First-principles data

TaNbC<sub>2</sub> in C2/m, (010)-oriented surface, film thickness 6.3 Å by DFT (PBE) => WF 4.09 eV
YVO4 in I41/amd by DFT (PBEsol) => V/N 13.1 Å^3/atom; vs expt.: volume = 13.28 Å³/atom (diffraction)
BaCu2As2 in I4/mmm by DFT (PBEsol) => unit-cell edge length a 4.183 Å, c-axis lattice parameter 11.34 Å; vs expt.: a = 4.446, c = 10.07 Å
NiSBr in Pmmn, 2D form, 1 monolayer by rev-vdW-DF2 => density of states within about 0.2 eV of the Fermi energy 0.647 states/eV per atom
LaNi<sub>2</sub>P<sub>2</sub> in I4/mmm, (100)-oriented surface, film thickness 5.9 Å by r2SCAN+rVV10 (remark: doubtful: it includes the strain energy of another functional's geometry) => surface energy γ 1.63 J/m²
Cs<sub>2</sub>PbSnCl<sub>6</sub> in P4/mmm by PET-OMat-S (machine-learned potential) => heat of formation -1.66 eV atom⁻¹
Nb<sub>6</sub>AlIr in Pm-3 by DFT (r2SCAN) => heat of formation -0.38 eV atom⁻¹
Hf<sub>9</sub>Si<sub>9</sub>C<sub>16</sub>P<sub>2</sub> in Cm, intermediate pair by DFT (r2SCAN) => minimum distance between the two phosphorus atoms 4.668 Å
FeNi<sub>4</sub> in C2/m by optB88-vdW (remark: doubtful: it includes the strain energy of another functional's geometry) => heat of formation -0.03 eV atom⁻¹
sudburyite (palladium monoantimonide), (10-10)-oriented surface, film thickness 3.5 Å by PET-MAD-S 1.6 (machine-learned potential) => surface energy γ 0.71 J/m²
BaPbAl<sub>4</sub>Te<sub>8</sub> in P422, neutral vacancy on the Te sublattice (V<sub>Te</sub>), relative to the pure elements, supercell of 28 atoms by MACE-MPA-0 (machine-learned potential) => energy of formation 2.43 eV
Fe<sub>3</sub>CoNi<sub>8</sub> in Pmmm by PW91 => density of states within about 0.4 eV of the Fermi energy 0.826 states/eV per atom, spin polarization near the Fermi level -55.22 %, maximum local spin moment 2.903 μ_B